First-principles data

| crystal | space group | case | theory | remark | result | lab value |
|---|---|---|---|---|---|---|
| bismuth manganese trioxide | R3m | -3% biaxial strain in the (11-20) plane, other dimensions held | PBE | - | net moment 0.8 μB per atom | unstrained BiMnO3 (monoclinic distorted perovskite, C2/c): saturation moment per atom 0.784 μB (magnetization) |
| ScYO3 | R-3c | at 5 GPa | PBE | - | mean electron mass 0.69 electron masses | - |
| HfNbO4 | P-4m2 | -2.4% uniaxial strain along [110] | PBE | - | mean transverse strain 0.728 % | - |
| LiMnOF2 | C2/c | - | r2SCAN | - | largest spin moment on one atom 3.840 μB | - |
| Al2CaO6Zr | P4/mmm | - | HSE06@PBE | - | theoretical smallest direct gap 4.455 eV | - |
| Cu6Zn | R-3m | +3% biaxial strain in the (0001) plane | PBEsol | - | density of states within about 0.2 eV of the Fermi level 0.291 states/eV per atom; energy relative to the unstrained cell 16.42 meV/atom; mean in-plane stress, positive in tension 7.398 GPa | - |
| Cu2InO4Sc | P2/m | +1% biaxial strain in the (001) plane, other dimensions held | revPBE | doubtful | hole mass (harmonic mean over directions) 4.325 m_e | - |
| Fe2MnO3 | Cmmm | - | PBE+U | - | largest spin moment on one atom 4.610 μB | - |